Calculated properties

According to HSE06, Ru3Fe [No. 12] (remark: not the ground state) has a cell volume per atom of 13.4 Å^3/atom.

According to r2SCAN, W3Ti [No. 71] has a cell volume per atom of 15.8 Å^3/atom.

In the lab, unstrained Sb (R-3m) shows a volume of 30.14 Å³/atom (diffraction). According to PBEsol, rhombohedral Sb ((10-10) biaxial strain, ε = +3%) has a cell volume per atom of 30.9 Å^3/atom.

At the PBEsol+D3 level, Al3As2Sb [No. 156] ((0001) biaxial strain, ε = +1%) shows a cell volume per atom of 25.3 Å^3/atom.

At the PBEsol level, Si2Al [No. 123] shows a cell volume per atom of 15.4 Å^3/atom.

According to vdW-DF2, Ga5CoLa [No. 123] has a cell volume per atom of 21.6 Å^3/atom.

At the rVV10 level, ordered InSe0.25S0.75 [No. 8] shows a cell volume per atom of 28.4 Å^3/atom.

At the MACE-MPA-0 (machine-learned potential) level, KNaTiWN4 [I-4] shows a cell volume per atom of 16.8 Å^3/atom.